Calculated properties

Ca3MnNiO6 (R-3c); r²SCAN (remark: not the ground state); cell parameter a 9.105 angstrom; c-axis lattice parameter 10.49 angstrom; vs experiment: a = 9.096, c = 10.567 Å (K4CdCl6 type)
Ba2TmCu3O6 (P4/mmm); PBEsol; cell parameter a 3.809 angstrom; c-axis lattice parameter 11.83 angstrom; D_calc 7.062 g/cm³; average nearest-neighbor distance 2.057 angstrom; minimum atomic pair distance r_min 1.783 angstrom; vs experiment: a = 3.849, c = 11.788 Å (tetragonal, oxygen-deficient)
Cs2NaGaF6 (R-3m); HSE06; cell parameter a 6.287 angstrom; c-axis lattice parameter 30.51 angstrom; vs experiment: a = 6.22, c = 30.19 Å (12L elpasolite, Cs2NaCrF6 type)
Ca₃Pt₂Ga₄ (No. 12); r²SCAN; cell parameter a 10.83 angstrom; unit-cell parameter b 4.256 angstrom; c-axis lattice parameter 8.876 angstrom
Zr₄GaGe₇ (No. 5), substitutional zinc on the gallium site, 1 out of 4; r²SCAN; cell parameter a 5.368 angstrom; unit-cell parameter b 5.367 angstrom; c-axis lattice parameter 15.34 angstrom; ⟨d_NN⟩ (dopant site, 8-fold coordination) 2.805 angstrom; change in cell volume per atom -0.058 %
HfRh₆Sb (No. 123); r²SCAN; cell parameter a 5.538 angstrom; c-axis lattice parameter 3.929 angstrom
Nb14VSn (P4/mmm), Mo substituting for Nb (site 3 of 5), 1 in 28; r²SCAN; cell parameter a 6.602 angstrom; c-axis lattice parameter 6.569 angstrom; ⟨d_NN⟩ (dopant site, 8-fold coordination) 2.803 angstrom; change in cell volume per atom -0.479 %
Ba₂Ga₇Sn (No. 115); r²SCAN; cell parameter a 4.676 angstrom; c-axis lattice parameter 10.77 angstrom
MgY2AlN (P4/mmm), C substituting for N, 1 in 8; r²SCAN; cell parameter a 4.818 angstrom; c-axis lattice parameter 4.293 angstrom; ⟨d_NN⟩ (dopant site, 6-fold coordination) 2.329 angstrom; change in cell volume per atom 0.824 %
BGe11N16 (P1); r²SCAN; cell parameter a 5.843 angstrom; unit-cell parameter b 8.081 angstrom; c-axis lattice parameter 8.116 angstrom
Cd₂HgTe₃, thin film exposing the (100) face, thickness ≈ 14 Å, indexed as {11-20} in the underlying hexagonal cell; PBEsol; cell parameter a 7.531 angstrom; unit-cell parameter b 7.942 angstrom; average nearest-neighbor distance 2.777 angstrom; thickness excluding van der Waals radii 11.94 angstrom
HfSn₃S₅Se₃ (No. 8), substitutional iodine on the selenium site (site 2 of 3), 1 out of 6; r²SCAN; cell parameter a 12.90 angstrom; unit-cell parameter b 7.699 angstrom; c-axis lattice parameter 7.481 angstrom; ⟨d_NN⟩ (dopant site, 3-fold coordination) 3.022 angstrom; change in cell volume per atom 2.308 %
TaNbC₂ (No. 160), substitutional oxygen on the carbon site (site 2 of 8), O doping level: 12.5%; r²SCAN; cell parameter a 3.155 angstrom; c-axis lattice parameter 62.71 angstrom; ⟨d_NN⟩ (dopant site, 6-fold coordination) 2.389 angstrom; change in cell volume per atom 0.750 %
BaBiBO4 (C2/m); HSE06; cell parameter a 13.35 angstrom; unit-cell parameter b 5.150 angstrom; c-axis lattice parameter 6.574 angstrom; D_calc 6.294 g/cm³; average nearest-neighbor distance 1.764 angstrom; ∠(a, c) of the conventional cell 100.6 deg
Ca₄LuB₃O₁₀ (No. 8), substitutional germanium on the boron site (site 2 of 2), 1 out of 6; r²SCAN; cell parameter a 8.122 angstrom; unit-cell parameter b 15.98 angstrom; c-axis lattice parameter 3.529 angstrom; ⟨d_NN⟩ (dopant site, 3-fold coordination) 1.763 angstrom; change in cell volume per atom 2.863 %
Sn₃Br₂I₄ (No. 164), substitutional silver on the tin site (next to 3 Br and 3 I), 1 out of 12; rVV10; cell parameter a 4.431 angstrom; c-axis lattice parameter 20.21 angstrom; ⟨d_NN⟩ (dopant site, 6-fold coordination) 3.028 angstrom; change in cell volume per atom -2.476 %
cubic ZnS, substitutional rhenium on the zinc site, Re doping level: 25%; r²SCAN; cell parameter a 5.387 angstrom; ⟨d_NN⟩ (dopant site, 4-fold coordination) 2.302 angstrom
CoAl6Si2 (P31m); r²SCAN; cell parameter a 6.555 angstrom; c-axis lattice parameter 3.650 angstrom
InNbO4 (P2/c); PBEsol; cell parameter a 4.850 angstrom; unit-cell parameter b 5.796 angstrom; c-axis lattice parameter 5.143 angstrom; vs experiment: a = 4.836, b = 5.771, c = 5.144 Å (powder X-ray diffraction, on the paper's own axes)
Ti₂NbMn₃ (No. 123); r²SCAN (remark: doubtful); cell parameter a 3.033 angstrom; c-axis lattice parameter 9.114 angstrom
Mg2HfIn (P4/mmm), Nb substituting for Hf, 1 in 8; r²SCAN; cell parameter a 4.312 angstrom; c-axis lattice parameter 4.482 angstrom; ⟨d_NN⟩ (dopant site, 12-fold coordination) 3.051 angstrom; change in cell volume per atom -0.919 %
In₂Ga₂PAs₃ (No. 38); r²SCAN; cell parameter a 4.107 angstrom; unit-cell parameter b 8.247 angstrom; c-axis lattice parameter 11.73 angstrom
ferroelectric LiTaO₃, substitutional cobalt on the lithium site, 1 out of 8; r²SCAN; cell parameter a 5.133 angstrom; c-axis lattice parameter 13.85 angstrom; ⟨d_NN⟩ (dopant site, 6-fold coordination) 2.156 angstrom; change in cell volume per atom 0.239 %
post-titanite CaGe₂O₅, substitutional iron on the germanium site (6-fold site), 1 out of 8; r²SCAN; cell parameter a 7.336 angstrom; unit-cell parameter b 8.282 angstrom; c-axis lattice parameter 5.740 angstrom; ⟨d_NN⟩ (dopant site, 6-fold coordination) 1.934 angstrom; change in cell volume per atom 0.462 %
CoNi₃Cu₄ (No. 115); r²SCAN; cell parameter a 3.557 angstrom; c-axis lattice parameter 6.984 angstrom
Heusler CeCu₂In, substitutional gold on the copper site, 1 out of 16; PBEsol; cell parameter a 6.662 angstrom; ⟨d_NN⟩ (dopant site, 8-fold coordination) 2.939 angstrom; change in cell volume per atom 1.280 %
Sr₃TiAl₂O₉ (No. 164), substitutional zinc on the aluminum site, 1 out of 6; r²SCAN; cell parameter a 5.443 angstrom; c-axis lattice parameter 6.675 angstrom; ⟨d_NN⟩ (dopant site, 6-fold coordination) 1.994 angstrom; change in cell volume per atom 1.322 %
NdRh2P2 (P4/nmm); PBEsol; cell parameter a 4.096 angstrom; c-axis lattice parameter 9.502 angstrom; D_calc 8.582 g/cm³; average nearest-neighbor distance 2.499 angstrom; minimum atomic pair distance r_min 2.321 angstrom
InGa₂P₂As (No. 25), substitutional silicon on the arsenic site (next to 4 Ga), 1 out of 4; r²SCAN; cell parameter a 3.955 angstrom; unit-cell parameter b 3.998 angstrom; c-axis lattice parameter 17.26 angstrom; ⟨d_NN⟩ (dopant site, 4-fold coordination) 2.408 angstrom; change in cell volume per atom -0.285 %
LaRu2In2B (P4/mmm), C substituting for B, 1 in 4; r²SCAN; cell parameter a 4.284 angstrom; c-axis lattice parameter 6.096 angstrom; ⟨d_NN⟩ (dopant site, 4-fold coordination) 2.070 angstrom; change in cell volume per atom -0.414 %
SrGaP (No. 62), substitutional tellurium on the phosphorus site, 1 out of 8; r²SCAN; cell parameter a 7.386 angstrom; unit-cell parameter b 4.729 angstrom; c-axis lattice parameter 8.669 angstrom; ⟨d_NN⟩ (dopant site, 2-fold coordination) 2.855 angstrom; change in cell volume per atom 3.645 %
Sc₄TiIr₅ (No. 123); r²SCAN; cell parameter a 3.117 angstrom; c-axis lattice parameter 16.75 angstrom; D_calc 12.13 g/cm³; average nearest-neighbor distance 2.736 angstrom; minimum atomic pair distance r_min 2.674 angstrom